Simulation summary

[vdW-DF-C09] KCu₃S₂ in R3̄m, No. 166: volume = 18 Å³ per atom [measured: KCu3S2 (C2/m): volume = 18.23 Å³/atom (diffraction)]
[PBEsol] vacancy-ordered double perovskite rubidium hexachloroplatinate(IV), (001) biaxial strain, ε_∥ = +1%, ε_⊥ = 0: calculated smallest direct gap = 1.823 eV
[r2SCAN] CoPt in R3̄m, No. 166, 9 GPa: net moment = 1.1 μB per atom [measured: CoPt (tetragonal, P4/mmm) at ambient pressure: saturation moment per atom = 1.18 μB (low temperature)]
[r2SCAN+D3(BJ)] InAlTeS₂ in Cm, No. 8: mean electron mass = 0.27 electron masses
[LDA] Cu3AsS4 in Pc: density of states within about 0.4 eV of the Fermi level = 0.616 states/eV per atom
[optB88-vdW+U] BiCrCl₆ in C2, No. 5: net moment = 0.4 μB per atom
[PET-OMat-S (machine-learned potential)] Nb₄AlGa in Cmmm, No. 65: energy of formation = -0.2 eV per atom
[r2SCAN] MgScAl₆ in P4/mmm, No. 123, under biaxial strain of +1% in the (001) plane: density of states within about 0.2 eV of the Fermi level = 0.384 states/eV per atom, mean in-plane stress, positive in tension = 1.828 GPa
[PBEsol] ScTiCu₂Si₂ in P2₁/m, No. 11: volume = 14 Å³ per atom
[PET-OMat-S (machine-learned potential)] LaCoNb₂O₇Br in P4/mmm, No. 123, (001) biaxial strain, ε_∥ = +1.5%, ε_⊥ = 0: energy relative to the unstrained cell = 5.499 meV/atom, mean in-plane stress, positive in tension = 3.625 GPa
[PBEsol] Ti₃RuCoCu in I4/mmm, No. 139, under biaxial strain of +0.75% in the (001) plane: net moment = 0.1 μB per atom
[TM] NbW₆Al in P4/mmm, No. 123, under biaxial strain of +1.6% in the (001) plane: density of states within about 0.2 eV of the Fermi level = 0.773 states/eV per atom